Calculated properties

Experimentally, ZnAs2 (monoclinic, P21/c) has a band gap of 1.05 eV (exciton optical spectroscopy). DFT-PBEsol gives ZnAs2 in P-3m1, #164 a calculated E_gap of 0.0 eV.
hybrid DFT (HSE06) gives Mo2IrRh in Cmmm, #65 an average volume per atom of 14 Å^3/atom.
PET-OMat-S (machine-learned potential) gives Zr5In in Cmmm, #65 a lowest ω_opt(Γ) (< 0 if imaginary) of 105.4 1/cm.
DFT (LDA) gives Ta3WCo2 in Fmm2, #42 a density of electronic states g(E) within roughly 0.2 eV on either side of the Fermi level of 0.884 states/eV per atom.
hybrid DFT (HSE06) predicts that V3Cr5 in P4/mmm, #123 has an average volume per atom of 12 Å^3/atom.
DFT-PBEsol gives HfSi4C5 in P3m1, #156 an electron band mass of 1.01 m_e.
HISS gives Sc2ZrMg in Pmm2, #25 a density of electronic states g(E) within roughly 0.2 eV on either side of the Fermi level of 0.808 states/eV per atom and an avg. Fermi velocity v_F of 2.676 10⁵ m/s.
DFT (LDA) gives SiSSe in Ima2, #46 a calculated E_gap of 2.0 eV.
DFT-PBEsol gives Rb5ClI4 in Immm an average volume per atom of 46 Å^3/atom.
In the lab, SiC (hexagonal, P63mc) shows a band gap of 3.0 eV (293 K). hybrid DFT (HSE06) predicts that SiC in C2/m has a calculated E_gap of 1.0 eV.
DFT-PBEsol predicts that TlGaPAs in R3m, #160 (on the lattice of InGaPAs) has a lowest ω_opt(Γ) (< 0 if imaginary) of 26.39 1/cm.
GFN1-xTB (tight binding) predicts that SnSi2Ge3 in P3m1, #156 (-0.5% biaxial strain in the (0001) plane) has an E_strained − E_unstrained of 0.579 meV/atom and an average in-plane stress (tensile positive) of -0.699 GPa.
r²SCAN+rVV10 predicts that FePb in P6/mmm, #191 has an average volume per atom of 20 Å^3/atom.
rev-vdW-DF2 predicts that ZnCd2Al3Bi3Te3 in Cm, #8 (remark: doubtful: it includes the strain energy of another functional's geometry) has a formation energy per atom of -0.2 eV per atom.
PET-OMat-S (machine-learned potential) predicts that monoclinic wolframite-type CuWO4 in P2/c, #13 (+3% biaxial strain in the (010) plane) (remark: not the ground state) has an E_strained − E_unstrained of 11.06 meV/atom and an average in-plane stress (tensile positive) of 4.957 GPa.
r²SCAN+rVV10 predicts that KTlSr2Br6 in R3, #146 has an electron band mass of 0.89 m_e.
DFT (r2SCAN) predicts that PbSe2 in I4/mcm, #140 (at 0.5 GPa) (remark: doubtful: the k-mesh, or the interpolation on it, may be too coarse; without LO-TO splitting) has an ω_max(Γ) of 272 1/cm.
DFT-PBEsol gives AlSc4InN6 in P3m1 a directionally averaged hole effective mass (harmonic mean) of 0.500 m_e, a Hill-averaged shear modulus G_H of 144.3 GPa, a Hill-averaged Young's modulus of 353.1 GPa, an elastic modulus C11 of 418.6 GPa and an elastic modulus C12 of 120.6 GPa.
GFN1-xTB (tight binding) predicts that SnSi5 in Imm2 has a lowest ω_opt(Γ) (< 0 if imaginary) of 73.41 1/cm.
DFT (r2SCAN) predicts that Ti3Nb3Al2C4 in P3m1, #156 has a room-temperature resistivity of 38 micro-ohm cm.
DFT-PBEsol predicts that Y6O in P-31m, #162 (on the lattice of Sc6O) has a calculated E_gap of 0.0 eV.
DFT-PBEsol predicts that Mg2AsH in R-3m, #166 has an average volume per atom of 22 Å^3/atom.
BLYP gives Sn3Si5 in R3m (at 8 GPa) a calculated E_gap of 0.0 eV.
DFT-PBEsol gives Ni6In2N in Fm-3m, #225 a room-temperature resistivity of 14 micro-ohm cm.